Calculated properties

L10 AgAu
functional: EAM (force field)
mean atomic volume: 16.8 Å³ per atom

orthorhombic Al2GaAs3 (space group #36)
functional: DFT (LDA)
mean atomic volume: 22.4 Å³ per atom

tetragonal ordered InP0.5As0.5 (space group #115)
functional: GFN1-xTB (tight binding)
mean atomic volume: 27.3 Å³ per atom

monoclinic WMo3SeS5Te2 (space group #6)
functional: PBE+D3(BJ)
mean atomic volume: 19.5 Å³ per atom

CdZnSSe (space group P3m1)
functional: PET-OMat-S (machine-learned potential)
mean atomic volume: 24.9 Å³ per atom

tetragonal SnPbSeTe (space group #119)
functional: SevenNet-l3i5 (machine-learned potential)
mean atomic volume: 31.6 Å³ per atom

CuAu-ordered In0.5Ga0.5P
functional: GFN1-xTB (tight binding)
mean atomic volume: 24.1 Å³ per atom

BC8 Si
functional: DFT-r2SCAN
mean atomic volume: 18.3 Å³ per atom
experiment: volume = 18.26 Å³/atom (diffraction)